Calculated properties

VS2 (space group I4/m); r²SCAN; formation energy from the elements -1.0 eV per atom
CoReN2 (space group P63/mmc, #194); r²SCAN; formation energy from the elements 0.1 eV per atom
CaBi2 (space group Cmmm, #65); r2SCAN+rVV10; formation energy from the elements -0.6 eV per atom
monoclinic neodymium niobate; r²SCAN; formation energy from the elements -3.4 eV per atom
La4O4(Se2)(SeO3) (space group P-1); r²SCAN; formation energy from the elements -2.8 eV per atom
Nb2VC2 (space group C2/m); r²SCAN; formation energy from the elements -0.6 eV per atom
RbCuHfS3 (space group Cmcm, #63); r²SCAN; formation energy from the elements -1.5 eV per atom
Cs6Rb3AuO (space group Cmcm), no spin; r²SCAN; formation energy from the elements -0.3 eV per atom
wurtzite beryllium telluride; r²SCAN; formation energy from the elements -0.5 eV per atom
In2SeS2 (space group P-3m1, #164); r2SCAN+rVV10; formation energy from the elements -0.7 eV per atom
cuprous chromite (space group R-3m, #166); r²SCAN; formation energy from the elements -1.8 eV per atom [expt.: formation enthalpy -670.8 kJ/mol (delafossite 3R, powder, 298 K, third-law analysis of literature emf data with measured heat capacity)]
ordered Mg0.5Zn0.5Te (space group Pna21, #33); HSE06; formation energy from the elements -0.8 eV per atom
LiAl3P2S2 (space group P-4m2, #115); r²SCAN; formation energy from the elements -1.1 eV per atom
hexagonal Li2O2 (space group P63/mmc); rev-vdW-DF2; formation energy from the elements -1.6 eV per atom [expt.: formation enthalpy -151.8 kcal/mol (298 K)]
Pd5P8S2 (space group P21/c); r2SCAN+rVV10; formation energy from the elements -0.5 eV per atom
Ho2Ir (space group Pnma, #62); r²SCAN; formation energy from the elements -0.8 eV per atom